Simulation summary

[PBEsol] Au2In3Sb (space group R3m), -1% equibiaxial strain in (0001) (remark: doubtful): strain energy = 1.592 meV/atom
[MACE-MPA-0 (machine-learned potential)] Bi2Sb (space group C2/m), +2% uniaxial strain along [001]: volume per atom = 35.5 Å^3/atom
[PBEsol] Ag6AsPO8 (space group P23): volume per atom = 13.8 Å^3/atom
[PBEsol] LiNbO3 (space group C2/m): structural energy difference relative to the R3c form = 49.48 meV/atom
[PBEsol] ZrTiVN3 (space group P3m1), -3% equibiaxial strain in (11-20): volume per atom = 9.5 Å^3/atom
[r2SCAN] vacancy-ordered double perovskite Rb2SnCl6 (space group Fm-3m), uniaxially strained by -1.5% along [110]: lowest optical-branch frequency at the BZ center (negative for an imaginary mode) = 25.46 cm^-1, one-third of the trace of the high-frequency dielectric tensor = 2.752, direction-averaged n(0) = 1.659; vs measured: unstrained Rb2SnCl6 (Fm-3m): refractive index 1.665 (powder, at 589 nm, grain immersion in white light)
[PBE] NaNS2 (space group Imm2): D_calc = 1.668 g/cc, ⟨d_NN⟩ = 1.845 angstrom, lattice constant a = 5.071 angstrom, b = 6.850 angstrom, lattice parameter c = 5.797 angstrom, d_avg (S site to first-shell neighbours) = 1.640 angstrom
[PBEsol] HgZn3Se2Te2 (space group Pmm2), uniaxially strained by +1.5% along [100]: CBM effective mass = 0.04 m_e